magnesium germanium nitride (MgGeN2) (R3m) was studied in GGA-PBE, where its bulk modulus K equals 129 GPa. Within GFN1-xTB (tight binding), CuPt-ordered AlGaAs2 (R3m) is found to have an average volume per atom of 22.8 Å³ per atom. Within AM05, Pt (Fm-3m) (at 5 GPa) is found to have an average volume per atom of 14.7 Å³ per atom. Experimentally, Pt (Fm-3m) at ambient pressure has a volume of 15.08 Å³/atom (diffraction). Within r²SCAN, Fe5CoPtNi (P4/mmm) is found to have a magnetic moment of 2.10 μB/atom.